## CaAuZn2Ge in I4mm, no. 107
GGA-PBEsol results
density of electronic states g(E) within roughly 0.4 eV on either side of the Fermi level: 0.334 states/eV per atom

## CrMo3C2N2 in P3m1, no. 156, (11-20) surface, t_film = 5.6 Å
GGA-PBEsol results
surface energy γ: 3.13 J/m2

## YCuOSe in P4/nmm, no. 129
MACE-MPA-0+D3(BJ) (machine-learned potential) results
mean atomic volume: 16.1 A^3/atom

## Mg4In5Ga, slab model of the (001) surface, around 14 Å in thickness, indices relative to the ordered structure's axes, outermost In exchanged for Al
HISS results
electron work function: 3.88 eV

## PbCd4Te5 in Imm2, (100) surface, 4.6 Å film
HSE12 results
electron affinity: 3.10 eV

## LaAlTa2O8 in Cm, neutral Al-on-Ta antisite (site 2 of 2), 24-atom cell
HISS results
computed widest band gap in the vicinity of the Fermi level: 3.015 eV
computed electronic gap between occupied and empty levels: 2.454 eV

## BaLaMg5Si3 in Imm2
GGA-PBEsol results
density of electronic states g(E) within roughly 0.4 eV on either side of the Fermi level: 0.411 states/eV per atom
mixing energy relative to La2Mg5Si3 and Ba2Mg5Si3 in the P4mm structure: 20.38 meV atom⁻¹

## bcc molybdenum, strontium at a substitutional site (Sr_Mo), 1.85% Sr doping
HSE results
density of electronic states g(E) within roughly 0.4 eV on either side of the Fermi level: 0.475 states/eV per atom

## UBiTe in P4/nmm, no. 129, neutral bismuth-on-uranium antisite defect (Bi_U), supercell size: 24 atoms
GGA-PBEsol results
density of electronic states g(E) within roughly 0.4 eV on either side of the Fermi level: 2.041 states/eV per atom
spin polarization around the Fermi energy: 84.61 %
total spin magnetic moment of the cell: 18.09 Bohr magnetons
maximum spin magnetic moment on a single atom: 2.410 Bohr magnetons

## Nb3W2Mo2 in Fmmm, no. 69
HSE results
computed E_g: 0.00 eV

## Zr6NO in R-3, no. 148, neutral missing oxygen atom (v_O), supercell size: 32 atoms
r²SCAN+rVV10 results
density of electronic states g(E) within roughly 0.4 eV on either side of the Fermi level: 0.666 states/eV per atom

## CdHg4Se2S3 in C2
PET-OMAD-S (machine-learned potential) results
mean atomic volume: 26.5 A^3/atom

## barium zirconium oxide in I4/mcm, no. 140, hydrogen-for-oxygen substitution (H_O) (6-fold site), 1 of 24 replaced
HSE results
computed widest band gap in the vicinity of the Fermi level: 4.665 eV
computed electronic gap between occupied and empty levels: 0.000 eV
experimental value: undoped BaZrO3 (Pm-3m): band gap = 4.93 eV (powder, diffuse reflectance)

## In3GaTeSe3 in Cm, no. 8
HSE06+D3(BJ) results
computed E_g: 0.65 eV

## Nb6WRh in Pm-3, no. 200, neutral missing tungsten atom (v_W), supercell size: 32 atoms
r²SCAN results
average outward relaxation of the first-neighbor shell around the defect: 0.031 angstrom
max. displacement of host atoms: 0.038 angstrom

## MoPb3O8 in Immm, no. 71
HSE results
remark: doubtful: it includes the strain energy of another functional's geometry
formation enthalpy: -1.09 eV per atom